DFT results

Compound & Space group & System & Method & Remark & Result & expt. \\
\hline
RbVCl3 & P63/mmc, #194 & (0001) biaxial strain, ε = +1.5% & PBE & - & out-of-plane strain normal to (0001) -0.366 % & - \\
TiNi3Al2 & P-3m1, #164 & - & EAM (force field) & - & cell volume per atom 13.7 A^3/atom & - \\
Gd3CeO4 & Amm2 & at 15 GPa & r²SCAN & - & total magnetic moment per atom 3.17 Bohr magnetons per atom & - \\
NaHZnP2O7 & P-1, #2 & uniaxial strain ∥ [100]: +3%, transverse dimensions constant & PBE & doubtful & harmonic average of the effective mass of holes over crystal directions 4.761 m_e & - \\
B20 CoSi & P213 & - & PBEsol & without LO-TO splitting & highest optical phonon frequency at Γ 440 cm-1 & highest zone-centre phonon = 420 cm⁻¹ (single crystal, infrared reflectivity) \\
Ba2CaWO6 & Fm-3m & +0.8% biaxial strain in the (001) plane & PBEsol & - & strain-induced change in total energy 1.380 meV atom⁻¹; average in-plane normal stress (+ tensile, − compressive) 2.112 GPa & - \\
Co3Ag & Pmmm & - & MACE-MPA-0 (machine-learned potential) & - & E_form 0.28 eV atom⁻¹ & - \\
W3ZrSe8 & Pmm2, #25 & uniaxial strain ∥ [001]: +1%, transverse dimensions constant & PBE+D3(BJ) & - & D(E) averaged from about 0.4 eV below to about 0.4 eV above EF 0.312 states/eV per atom; strain-induced change in total energy 0.981 meV atom⁻¹; stress along the uniaxial loading direction (positive for tension) 1.667 GPa & - \\
2H-SiGe & - & -1.5% [11-20] uniaxial strain & PW91 & without LO-TO splitting & highest optical phonon frequency at Γ 405 cm-1 & Si0.5Ge0.5 (diamond-type random alloy, Fd-3m): highest zone-centre phonon = 490 cm⁻¹ (film, 300 K, Raman scattering) \\
LuYAl2O6 & Imm2, #44 & - & PBE & - & a-axis length 5.222 Å; length of lattice vector b 7.473 Å; cell parameter along the c axis 5.222 Å; volumetric mass density 6.744 g/cm3; average nearest-neighbour interatomic distance 1.960 Å & - \\
Bi8Se3S & P3m1, #156 & - & PET-OMAD-S (machine-learned potential) & without LO-TO splitting & highest optical phonon frequency at Γ 210 cm-1 & - \\
alpha-NiS & P63/mmc & +1.2% shear strain between [11-20] and [1-100] & BLYP & - & D(E) averaged from about 0.2 eV below to about 0.2 eV above EF 0.722 states/eV per atom; average Fermi velocity 3.061 10⁵ m/s; strain-induced change in total energy 0.051 meV atom⁻¹; tangential stress 0.105 GPa & - \\
1T-TaSe2 & - & - & PET-MAD-S 1.6 (machine-learned potential) & doubtful: it includes the strain energy of another functional's geometry & total energy per atom referenced to the 2H (trigonal prismatic) polymorph 24.10 meV atom⁻¹ & - \\
H12CrAs4Cl2I & C2/m & - & PET-OMat-S (machine-learned potential) & doubtful: it relaxed to a cell whose proportions differ from the given one's by over 8% & cell volume per atom 21.5 A^3/atom & - \\
NaFeVO4 & Cmcm, #63 & - & PBE+U & - & cell volume per atom 12.8 A^3/atom & - \\
InGa3O6 & Cm, #8 & (001) biaxial strain, ε = +0.5% & PET-OMAD-S+D3(BJ) (machine-learned potential) & - & cell volume per atom 11.3 A^3/atom & - \\
As & - & two-dimensional structure & LDA & doubtful: the gap is so narrow that the bands may be crossed or inverted & computed minimum direct band gap 0.139 eV & - \\
Hf3ZrN4 & Cmmm & +0.5% uniaxial strain along [001] & PBE & - & computed band gap 0.00 eV & - \\
V6BiSb & P-6m2, #187 & - & PBE & - & E_form 0.05 eV atom⁻¹ & - \\
GeBiSbSe4 & - & sheet & PBEsol & doubtful & ionization potential (IP) 5.65 eV & - \\
LiLaZnAs2 & Pmmm, #47 & under 5 GPa pressure & optB86b-vdW & doubtful & D(E) averaged from about 0.2 eV below to about 0.2 eV above EF 0.300 states/eV per atom & - \\
rock-salt SnTe & Fm-3m & - & PBE & - & cell volume per atom 32.7 A^3/atom & volume = 31.45 Å³/atom (diffraction) \\
InGa3Al2P6 & P-4m2, #115 & (110) biaxial strain, ε = -3% & PBEsol & - & computed band gap 1.01 eV & - \\
V6OsGe & Pm-3, #200 & -1.5% [110] uniaxial strain & PBE & - & cell volume per atom 13.5 A^3/atom & - \\
AuCuSn2 & P3m1, #156 & (0001) biaxial strain, ε = -2.4% & PBE & - & cell volume per atom 20.8 A^3/atom & - \\
CaTi2SnO6 & Fm-3m, #225 & - & SevenNet-l3i5 (machine-learned potential) & - & cell volume per atom 12.0 A^3/atom & - \\
PbGa2O4 & Cc, #9 & - & GLLB-SC & doubtful & harmonic average of the effective mass of holes over crystal directions 2.344 m_e & - \\
wurtzite BeTe & - & (0001) biaxial strain, ε = -0.75% & PBEsol & - & strain-induced change in total energy 1.155 meV atom⁻¹; average in-plane normal stress (+ tensile, − compressive) -1.136 GPa & - \\
InBP2 & R3m & - & PBEsol & - & incompressibility 86 GPa & - \\
Ba2S3 & I41md, #109 & - & SevenNet-0+D3(BJ) (machine-learned potential) & - & cell volume per atom 28.5 A^3/atom & - \\
Ge2Ga2O5 & P-3m1, #164 & under 1.5 GPa pressure & LDA & - & cell volume per atom 11.1 A^3/atom & - \\
LuMn4Al8 & I4/mmm & - & r²SCAN & doubtful: it includes the strain energy of another functional's geometry & E_form -0.26 eV atom⁻¹ & - \\